DFT results

Within DFT (PBEsol), HfWCN in P3m1 is found to have an elastic constant C13 of 120.2 GPa, an elastic constant C33 of 788.7 GPa, an elastic constant C44 of 165.6 GPa, a Drude plasma energy (mean over directions) of 3.666 eV, a Drude plasma energy (in the basal plane) of 4.383 eV and a resistivity times mean free path, ρλ (mean over directions) of 15.44 10⁻¹⁶ Ω m².
Na in Im-3m was studied in DFT (PBE), where its volume equals 37 Å³/atom. In the lab, Na (Im-3m) shows a volume of 39.49 Å³/atom (293 K, diffraction).